First-principles data

formula	symmetry	case	functional	volume [Å³ per atom]	experiment
CuSiP2	I-42d	-	HSE06	17.9	-
Pd12NiSn3	P4/mmm	-	MACE-MPA-0 (machine-learned potential)	16.1	-
In2Ga5P7	R3m	-	GFN1-xTB (tight binding)	23.3	-
C4Cl3CoO4Si	R3	-	r²SCAN+D3(BJ)	18.8	-
ordered Mg0.25Zn0.75Se	P-4m2	-	r2SCAN	23.5	-
HfPt2S2Se4	P3m1	at 1.5 GPa	rev-vdW-DF2	20.8	-
Nb3W3Mo2	Cmm2	+1% uniaxial strain parallel to [100]	PBEsol	16.3	-
Ge5Si5C4	R3m	at 2 GPa	r2SCAN	15.0	-
Pb2ZnO3	P-3m1	-	PBEsol	14.5	-
CdNb2O6	C2/m	-	LDA	12.8	-
GaSeBr7	Pc	-1% uniaxial strain parallel to [100]	SevenNet-l3i5+D3(BJ) (machine-learned potential)	33.5	unstrained GaSeBr7 (Pc): volume = 33.69 Å³/atom (208 K, diffraction)
In5AlN4P2	P3m1	-2% uniaxial strain parallel to [11-20]	r2SCAN	17.6	-